GaInP2 [C2/m] by LDA → formation energy per atom -0.20 eV/atom
ZrGaAl2 [I4/mmm], at 20 GPa by PBEsol → average volume per atom 15.0 Å^3/atom
trigonal Hf2C [P-31m], on the lattice of Ta2C by rVV10 → density of states within about 0.2 eV of the Fermi energy 0.883 states/eV per atom
BaGa3In [I4mm] by MS2 → average volume per atom 24.1 Å^3/atom
La3FeSb [P4mm] by PBEsol → incompressibility 54 GPa
wurtzite boron monophosphide [P6_3mc], -2.4% uniaxial strain along [0001] by SOGGA11 → E_strain 10.19 meV/atom, uniaxial stress (tension positive) -11.94 GPa
trigonal Al2Fe7 [P-3m1], at 3 GPa by r2SCAN (remark: without LO-TO splitting) → highest-frequency Γ mode without LO–TO splitting 363 cm^-1
monoclinic TaZn4PN6 [Cm] by PBEsol → electron effective mass 0.89 m_0
rhombohedral AuSr2O2Cl [R-3m] by TASK → electron effective mass 0.70 m_0
tetragonal VNbN [P4/nmm] by HSE12+SOC → calculated Eg 0.00 eV
ZnB2GeO6 [R-3] by B3LYP → calculated minimum direct energy gap 6.115 eV, G_VRH 80.81 GPa, E_Hill 209.1 GPa, single-crystal elastic constant C11 388.3 GPa, single-crystal elastic constant C12 134.2 GPa, single-crystal elastic constant C13 79.55 GPa
monoclinic AlGaN2 [Cm] by evGW@r²SCAN → calculated minimum direct energy gap 4.989 eV
cubic PdLi2H6 [Fm-3m] by r²SCAN+SOC → calculated Eg 2.51 eV
Li2InGaTe4 [I-42m] by r2SCAN (remark: without LO-TO splitting) → highest-frequency Γ mode without LO–TO splitting 326 cm^-1
orthorhombic WBa2O5 [Pnma] by HSE06 → calculated minimum direct energy gap 4.330 eV; vs experiment: band gap 3.9 eV (powder, UV-vis diffuse reflectance)
tetragonal ZrHf2CN2 [I4/mmm] by r2SCAN → bulk resistivity at room temperature 14.2 μΩ·cm